Calculated properties

orthorhombic PbS (Amm2) (+1.5% biaxial strain in the (001) plane) was studied in HSE06 hybrid DFT (remark: doubtful: two programs disagree under PBEsol), where its b equals 11.34 Å.
Within r2SCAN meta-GGA, monoclinic CaTeF₆ (C2/m) is found to have a b of 6.133 Å, a density ρ of 3.076 g/cm3 and a cell angle beta (conventional cell) of 125.2 degrees.
C10H16O5 (P1) (at 0.5 GPa) was studied in rVV10 (remark: doubtful), where its b equals 6.595 Å.
triclinic C₃₀H₃₂N₂O₂ (P1̄) (at 2 GPa) was studied in r2SCAN+D3(BJ) (remark: doubtful: two programs disagree under rVV10), where its b equals 7.908 Å and its relative change in volume ΔV/V0 equals -10.22 %.
Within HSE06+D3, orthorhombic N (C222₁) is found to have a b of 6.232 Å, a density ρ of 1.098 g/cm3, a ⟨dNN⟩ of 1.102 Å, a shortest bond length from N to its first coordination sphere of 1.102 Å and a maximum first-shell bond length around nitrogen of 1.102 Å. In experiments on N2 (solid), the density is 1 g/cm³ (25 K, solid nitrogen, rounded value).
Within r2SCAN+D3(BJ), triclinic C₃H₂₀Cl₂N₂O₅Pt (P1̄) (remark: doubtful: two programs disagree under rVV10) is found to have a b of 7.661 Å. In the lab, it shows a = 6.197, b = 8.163, c = 12.978 Å (single crystal, 150 K, single-crystal X-ray diffraction, on the paper's own axes).
monoclinic Ga₂S₃ (Cm) (+0.8% uniaxial strain along [001]) was studied in r2SCAN meta-GGA, where its b equals 3.674 Å, its c equals 9.047 Å, its density ρ equals 3.237 g/cm3, its ⟨dNN⟩ equals 2.240 Å, its shortest bond length from Ga to its first coordination sphere equals 2.185 Å and its maximum first-shell bond length around gallium equals 2.376 Å. In the lab, unstrained Ga2S3 (hexagonal) shows a density of 3.7 g/cm³.
Within HSE06+D3, C2H2N2O (Pnma) (remark: doubtful: two programs disagree under rVV10) is found to have a b of 5.351 Å. When it is measured, a = 8.519, b = 5.427, c = 7.235 Å (single crystal, 293 K, single-crystal X-ray diffraction, on the paper's own axes).
monoclinic SiH₂F₂ (C2/c) was studied in r2SCAN+D3(BJ), where its b equals 4.102 Å, its c equals 7.798 Å, its density ρ equals 1.858 g/cm3, its ⟨dNN⟩ equals 1.518 Å and its cell angle beta (conventional cell) equals 116.7 degrees.
Within HSE06 hybrid DFT, monoclinic ordered In₀.₆Al₀.₂Ga₀.₂P₀.₂As₀.₈ (C2) (-3% biaxial strain in the (100) plane) is found to have a b of 28.64 Å and a c of 5.688 Å.
Within r2SCAN+D3(BJ), C5H4N2O2 (P21/m) (remark: doubtful: two programs disagree under rVV10) is found to have a b of 6.028 Å. In experiments on it, a = 6.008, b = 6.352, c = 7.483 Å (single crystal, 293 K, single-crystal X-ray diffraction, on the paper's own axes).
Within r2SCAN+D3(BJ), monoclinic C₁₀H₈BrP₃O₂ (P2₁/m) (remark: doubtful) is found to have a b of 7.144 Å.